Compound, Symmetry, System, expt., Method, Remark, Result
WSiC₂, #122, -, -, MACE-MPA-0 (machine-learned potential), -, volume 11.7 Å³/atom
Ni₃CoSi₈, #166, -, -, DFT-PBEsol, -, calculated band gap 0.00 eV
TaMnF₇, #11, -, -, PBE+U, -, volume 13.8 Å³/atom
PdLa₂SiO₆, #123, -, -, SevenNet-0 (machine-learned potential), -, volume 12.3 Å³/atom
wurtzite GaN, -, under +5.4% shear between [0001] and [112̄0], -, RPBE, -, total energy per atom referenced to zero strain 9.040 meV per atom; τ_shear 4.380 GPa
ordered Sb₂Se₀.₅S₂.₅, #11, -, -, vdW-DF-cx, -, volume 24.0 Å³/atom
BeHgZn2Te4, I-42m, -, -, DFT-PBEsol, -, E_f -0.29 eV per atom
Co₉MoTa₂, #160, -, -, MACE-MPA-0 (machine-learned potential), -, shear modulus (VRH average) 108.6 GPa; Hill Young's modulus E_H 281.9 GPa; elastic stiffness c11 395.6 GPa; elastic stiffness c12 169.5 GPa; elastic stiffness c13 138.6 GPa; elastic stiffness c33 407.6 GPa
Ga₂Sr, #191, uniaxial strain ∥ [11̄00]: +1.6%, -, DFT-PBE, -, density of electronic states g(E) within roughly 0.2 eV on either side of the Fermi level 0.459 states/eV per atom; mean Fermi velocity ⟨v_F⟩ 5.319 10⁵ m/s
GaInSSe, #6, -, -, PBE0@PBE, -, calculated band gap 2.10 eV
ThGeSe, I4/mmm, -1.2% uniaxial strain along [100], -, WC, -, density of electronic states g(E) within roughly 0.2 eV on either side of the Fermi level 0.181 states/eV per atom
zinc-blende GaSb, #216, (001) plane strained biaxially by +2%, "unstrained GaSb (zinc blende, F-43m): highest zone-centre phonon = 225.6 cm⁻¹ (Raman scattering)", DFT-PBEsol, without LO-TO splitting, ω_max(Γ) 215 cm⁻¹
Mg2SSe, P-4m2, -, -, vdW-DF2, -, calculated minimum direct band gap 2.789 eV
MoWCSi, #156, -, -, rSCAN, -, E_f -0.05 eV per atom
PbHfSr₂O₆, #225, -, -, GW (G0W0@PBE), -, calculated minimum direct band gap 3.697 eV
orthorhombic ZnCl₂, -, -2.4% axial strain along [010] at fixed cross-section, -, DFT-PBEsol, -, ⟨d_NN⟩ 2.263 Å; shortest Zn–neighbor distance in the first coordination shell 2.262 Å; first-shell Zn bond distance (max.) 2.270 Å
Al3P2As, P3m1, -, -, r²SCAN+D3(BJ), without LO-TO splitting, ω_max(Γ) 450 cm⁻¹
PbBrI, F-43m, at 4 GPa, -, DFT-PBE, -, volume 34.2 Å³/atom
Hf₅Sr, #10, uniaxial strain ∥ [010]: +2.25%, -, DFT-r2SCAN, -, cell parameter a 6.055 Å; cell length b 3.251 Å; c 7.805 Å; crystallographic density D_x 10.64 g/cm^3; ⟨d_NN⟩ 3.071 Å; shortest Sr–neighbor distance in the first coordination shell 3.246 Å
Co₇Mo₄V₂, #166, -, -, DFT-PBE, -, largest single-site spin moment (m_max) 0.970 μB
SnTiPb₂O₆, #25, -, -, DFT-PBE, -, lowest zone-center optical phonon frequency (negative if imaginary) -30.05 cm⁻¹; mean clamped-ion dielectric constant 6.268; mean long-wavelength refractive index 2.504
Al₂In, #63, -, -, PET-MAD-S 1.6 (machine-learned potential), -, lowest zone-center optical phonon frequency (negative if imaginary) 42.55 cm⁻¹
ordered Zn₀.₅Hg₀.₅S, #115, uniaxial strain ∥ [100]: +0.75%, -, DFT-PBEsol, -, calculated minimum direct band gap 0.435 eV
ferroelectric NbLiO₃, -, -, "volume = 10.62 Å³/atom (300 K, diffraction)", DFT (LDA), -, volume 10.2 Å³/atom